How well do first-principles methods describe brannerite-type MgV2O6?

Formation energy. Calculations give -2.42 eV/atom with revTPSS, -2.704 eV/atom with optB88-vdW, -2.632 eV/atom with vdW-DF3-opt2, -2.594 eV/atom with PET-OMATPES (a learned potential that was trained on r2SCAN), at its own relaxed structure and not DFT's, -2.501 eV/atom with DFT-PBEsol, -2.708 eV/atom with LAK, -2.547 eV/atom with vdW-DF-cx, -2.526 eV/atom with r2SCAN+U+rVV10, -2.537 eV/atom with r2SCAN+U, -2.663 eV/atom with DFT-r2SCAN, -2.478 eV/atom with HSE06+D3, -2.6 eV/atom with rev-vdW-DF2, -2.746 eV/atom with DFT (LDA) and -2.636 eV/atom with rVV10. Experiment gives -2208.3 kJ/mol, or -2.5431 eV/atom (formation enthalpy, 298 K), -2200.5 kJ/mol, or -2.5341 eV/atom (formation enthalpy, 298 K) and -526.19 kcal/mol, or -2.5353 eV/atom (formation enthalpy, 298 K).

Volume. Calculations give 11 Å³/atom with r2SCAN+D4, 11.01 Å³/atom with DFT-PBEsol, 11.24 Å³/atom with r2SCANh, 11.26 Å³/atom with rev-vdW-DF2, 11.02 Å³/atom with SCAN, 11.21 Å³/atom with r2SCAN+U, 11.1 Å³/atom with vdW-DF3-opt2, 11.24 Å³/atom with DFT-r2SCAN, 11.29 Å³/atom with revPBE+D3, 11.15 Å³/atom with MS2, 11.15 Å³/atom with optB86b-vdW, 11.54 Å³/atom with rVV10, 10.47 Å³/atom with DFT (LDA) and 11.02 Å³/atom with vdW-DF-cx. Experiment gives 11.28 Å³/atom (diffraction).

Highest zone-center phonon (calculated without LO-TO splitting). Calculations give 958 cm⁻¹ with r2SCAN+U, 962 cm⁻¹ with DFT-r2SCAN and 948 cm⁻¹ with r2SCAN+rVV10. Experiment gives 925 cm⁻¹ (powder, Raman) and 922 cm⁻¹ (monoclinic brannerite-type, powder, 300 K, Raman).